## La3B2N4 in Immm
DFT-r2SCAN results
E_f: -1.51 eV atom⁻¹

## Eu2Mo2O7 in #227
DFT-r2SCAN results
ρ: 7.07 g cm⁻³
energy relative to competing phases: 18 meV atom⁻¹
E_coh: 5.91 eV atom⁻¹
N(E_F): 1.08 per eV per atom

## KClF4(100) surface in #140
band alignment in G0W0 (on r²SCAN's bands) results
G0W0 ionization potential of the most stable surface: 10.19 eV
electron affinity χ of the lowest-energy surface from G_0W_0: 2.13 eV

## wurtsalt ZnZrN2, neutral missing Zn atom (v_{Zn})
DFT-r2SCAN results
vacancy-induced change in total magnetic moment: 0.00 μB

## Ba3Ir2Zn7 in #139
r²SCAN+rVV10 results
E_f: -0.27 eV atom⁻¹

## Nb3O(10-14) surface in #167
DFT-r2SCAN results
work function: 3.63 eV

## YPtSb in #216
the study of doping limits (r²SCAN, against HSE06's band edges) results
n-type doping limit below the conduction band minimum: -0.54 eV

## Mg(110) surface in #213
r²SCAN+rVV10 results
work function: 3.75 eV
measured: Mg (P63/mmc): work function 3.64 eV (clean surface in vacuum)

## Zr2Ni3Si in P63/mmc, (10-10) surface
DFT-r2SCAN results
remark: on (10−10), nearest to Ni and Zr
r2SCAN activation energy for dissociation of adsorbed H2O: 0.11 eV
final-state energy for H2O dissociation onto adjacent sites (r2SCAN): -2.96 eV
r²SCAN transition state energy for dissociative chemisorption of H2O: -1.045 eV

## cubic NbN, no spin
DFT-r2SCAN results
volume: 10.7 Å³ per atom
measured: NbN (Fm-3m): volume 10.50 Å³/atom (diffraction)

## Pd15P2(10-11) surface in #148
DFT-r2SCAN results
specific surface energy: 1.55 J/m^2

## AlSbSe3(010) surface in #36
RPBE results
H adsorption energy (RPBE): 1.09 eV

## BiGaS3 in #40
HSE06+D3 results
theoretical smallest direct gap: 2.42 eV
theoretical SOC-corrected band gap: 1.96 eV
ρ: 5.11 g cm⁻³
energy relative to competing phases: 62 meV atom⁻¹

## Al2SbAs in #122
r²SCAN+rVV10 results
elongation of the equilibrium morphology: 1.02
degree of flatness of the equilibrium particle shape: 1
fraction of the Wulff shape covered by the predominant {hkl} family: 59 %
surface energy weighted by Wulff facet area fractions: 0.87 J/m^2
formation energy at a particle size of 5 nm: -0.225 eV atom⁻¹
sphericity Ψ of the equilibrium particle shape: 0.93

## K4CdAs2 in #166
DFT-r2SCAN results
E_f: -0.56 eV atom⁻¹

## Co2Ge in #62
RPBE results
remark: on (013)
areal double-layer capacitance C_dl from DFT-RPBE: 16.1 μF/cm²
RPBE potential of zero charge U_PZC: -0.11 V

## Mg28HgCd2ZnO32 in #139
r²SCANh results
theoretical SOC-corrected band gap: 3.75 eV
ρ: 4.49 g cm⁻³
energy relative to competing phases: 64 meV atom⁻¹

## SmNi2Sn2(112) surface in #129, no spin
DFT-r2SCAN results
work function: 4.08 eV

## Ti5GeSi2(001) surface in #140
DFT-r2SCAN results
work function: 4.39 eV

## double perovskite LiLa2TaO6
DFT-r2SCAN results
volume: 12.9 Å³ per atom

## Zr8CO3 in #12, interstitial Li atom (Li_{i})
DFT-r2SCAN results
E_b of one added Li atom: -2.21 eV
voltage for inserting one lithium atom: -2.21 V
volume change on inserting one Li atom: 10.2 Å3
net cell magnetic moment change ΔM for one added Li atom: 0.00 μB

## MgZrAl2(212) surface in #123
DFT-r2SCAN results
specific surface energy: 1.63 J/m^2

## GeMoO4(100) surface in #109
DFT-r2SCAN results
work function: 5.12 eV

## alpha-NaAlO2
DFT-HSE06 results
theoretical smallest direct gap: 6.95 eV